DFT results

A15 V$_3$Pt, uniaxially strained by -0.75% along [110]; DFT-HSE06; volume: 13.5 Å³/atom; vs experiment: unstrained V3Pt (Pm-3n): volume 13.95 Å³/atom (diffraction)
ordered Cd$_{0.25}$Zn$_{0.75}$Te$_{0.5}$S$_{0.5}$ (Amm2); Stillinger-Weber (force field); volume: 25.3 Å³/atom
Sr$_2$RuTlO$_6$ (Fm$\bar{3}$m); DFT-PBEsol (remark: not the ground state); volume: 13.7 Å³/atom
CuAl2-type Ta$_2$Ni; EAM (force field); volume: 15.4 Å³/atom; vs experiment: volume 15.69 Å³/atom (diffraction)
W3Ir (Pm-3n); DFT (LDA); volume: 15.0 Å³/atom
zincblende BAs, uniaxially strained by +1.6% along [110]; GFN1-xTB (tight binding); volume: 13.2 Å³/atom; vs experiment: unstrained BAs (F-43m): volume 13.63 Å³/atom (diffraction)
NbPt$_2$ (Immm), uniaxially strained by +3% along [010]; DFT-PBEsol; volume: 15.7 Å³/atom; vs experiment: unstrained NbPt2 (Immm): volume 15.60 Å³/atom (diffraction)
LaYPt2 (Amm2), +1.6% biaxial strain in the (001) plane; r²SCAN+SOC; volume: 24.0 Å³/atom
FrRbK$_2$OI$_2$ (I4mm); DFT-HSE06; volume: 40.5 Å³/atom
KAcSeTe (R3m); DFT-PBEsol; volume: 36.6 Å³/atom
TaV2N3 (R32); DFT-r2SCAN; volume: 9.3 Å³/atom
HfNbSe$_4$ (P2/m); rVV10; volume: 24.0 Å³/atom
SrIn$_2$I$_4$ (C2/m), under biaxial strain of -0.8% in the (010) plane; rev-vdW-DF2; volume: 41.7 Å³/atom
ordered Cs$_2$Te$_{0.5}$Se$_{0.5}$S$_2$ (Cm); DFT-HSE06; volume: 37.4 Å³/atom
stannite Cu$_2$HgSiTe$_4$ (I$\bar{4}$2m), uniaxially strained by +1.6% along [100]; DFT-r2SCAN; volume: 28.1 Å³/atom
ordered CdS$_{0.25}$Se$_{0.25}$Te$_{0.5}$ (R3m); DFT-r2SCAN; volume: 31.0 Å³/atom